Calculations on Pb2SiGe3 in P3m1 with DFT (PBEsol) yield a formation energy of 0.3 eV per atom.
Calculations on HfPbGe2 in P-4m2 with PW91 (remark: doubtful: it includes the strain energy of another functional's geometry) yield a formation energy of 0.4 eV per atom.
With PBE+U, we obtain for K2Mn6O13 in C2/m, no. 12 a formation energy of -1.8 eV per atom.
With DFT (PBEsol), we obtain for Fe3Ir4In in Pmmm a formation energy of 0.1 eV per atom.
Calculations on Y6AlGaN8 in C2/m, no. 12 with PET-OMAD-S (machine-learned potential) yield a formation energy of -1.5 eV per atom.
With PET-OMAD-S (machine-learned potential), we obtain for ZrTi3Si4 in Pmmm, no. 47 a formation energy of -0.6 eV per atom.
Calculations on AgZn2GaS4 in Pmn21 with DFT (PBEsol) yield a formation energy of -0.7 eV per atom.
With PET-OMat-S (machine-learned potential), we obtain for AsP2 in Pa-3, no. 205 (remark: doubtful: it includes the strain energy of another functional's geometry) a formation energy of 0.2 eV per atom.
With r2SCAN meta-GGA, we obtain for IrWO5 in Amm2, no. 38 (remark: doubtful: it includes the strain energy of another functional's geometry) a formation energy of -1.5 eV per atom.
Calculations on HfZrGe2 in Pmmn, no. 59 with MACE-MPA-0 (machine-learned potential) (remark: doubtful) yield a formation energy of -0.5 eV per atom.
With rev-vdW-DF2, we obtain for NbW3S7Se in P3m1, no. 156 a formation energy of -1.0 eV per atom.
Calculations on RuCo2NiSi8 in C2/m with MACE-MPA-0 (machine-learned potential) yield a formation energy of -0.4 eV per atom.
With r2SCAN meta-GGA, we obtain for rock-salt HfN (remark: doubtful: it includes the strain energy of another functional's geometry) a formation energy of -1.9 eV per atom. Measurements on it find a formation enthalpy of -88.2 kcal/mol (B1, 298 K).
With SevenNet-l3i5 (machine-learned potential), we obtain for Pt5NiGe2Si2 in Cm, no. 8 a formation energy of -0.5 eV per atom.
Calculations on Pd2Te2SeS in P3m1 with PBE+D3(BJ) yield a formation energy of -0.3 eV per atom.
With DFT (PBEsol), we obtain for LiPdAl2 in Fm-3m, no. 225 a formation energy of -0.6 eV per atom.
With PET-OMat-S (machine-learned potential), we obtain for InGaAlN3 in P3m1, no. 156 a formation energy of -0.3 eV per atom.
Calculations on Hf2Mo2CN in Cmmm with rSCAN (remark: doubtful: it includes the strain energy of another functional's geometry) yield a formation energy of -0.7 eV per atom.
With DFT (PBEsol), we obtain for YAlTaNbO8 in P2 a formation energy of -3.1 eV per atom.
Calculations on BiSe in P63mc, no. 186 with DFT-LDA (remark: doubtful: it includes the strain energy of another functional's geometry) yield a formation energy of 0.0 eV per atom. In experiments on BiSe (P-3m1), the formation enthalpy is -46.1 kJ/mol, or -0.2389 eV/atom (298.15 K).
With DFT (PBEsol), we obtain for Zr3C in R-3c, no. 167 a formation energy of -0.4 eV per atom.
Calculations on La2TiFeS6 in Fm-3m, no. 225 with SevenNet-l3i5 (machine-learned potential) yield a formation energy of -1.4 eV per atom.
With r2SCAN meta-GGA, we obtain for Ga8P3As3Sb2 in Pm, no. 6 a formation energy of -0.4 eV per atom.
Calculations on Mg2Pt in P6222, no. 180 with PW91 (remark: doubtful: it includes the strain energy of another functional's geometry) yield a formation energy of -0.7 eV per atom. As measured, Mg2Pt (I4/mcm) has a formation enthalpy of -196 kJ/mol (at 298 K, by solution calorimetry).
Calculations on MgGeO2 in P4mm, no. 99 with rev-vdW-DF2 yield a formation energy of -1.8 eV per atom.
With DFT (PBEsol), we obtain for WP in I41md, no. 109 a formation energy of -0.4 eV per atom.
With DFT (PBE), we obtain for Cs2TiCl6 in Fm-3m a formation energy of -1.9 eV per atom. In experiments on it, the formation enthalpy is -1797 kJ/mol.
Calculations on CsKCo2F8 in P4/nmm, no. 129 with PBE+U yield a formation energy of -2.6 eV per atom.
Calculations on W2Re2SeTe7 in P3m1, no. 156 with r²SCAN+rVV10 yield a formation energy of 0.0 eV per atom.
With r2SCAN meta-GGA, we obtain for Mg2Co3Pd3C2 in P-4m2 (remark: doubtful: a missing or small moment may come from starting with too little spin, or none) a formation energy of 0.0 eV per atom.
Calculations on BaSrHf2S6 in P-6m2 with PW91 (remark: doubtful: it includes the strain energy of another functional's geometry) yield a formation energy of -1.8 eV per atom.
Calculations on La2ScAlO6 in P4/mmm with r2SCAN meta-GGA yield a formation energy of -3.7 eV per atom.